{"compound": "KNa2Au3SbP", "space_group": "R3m", "method": "r2SCAN+rVV10", "average volume per atom [Å3/atom]": 24.3}
{"compound": "IrLaPt", "space_group": "Imma, no. 74", "method": "r2SCAN+rVV10", "average volume per atom [Å3/atom]": 19.2}
{"compound": "CuAu-type InMg", "method": "PBEsol", "average volume per atom [Å3/atom]": 22.5, "experiment": "volume = 23.03 Å³/atom (diffraction)"}
{"compound": "CsInSe2", "space_group": "I-4m2", "method": "PBEsol", "average volume per atom [Å3/atom]": 31.9}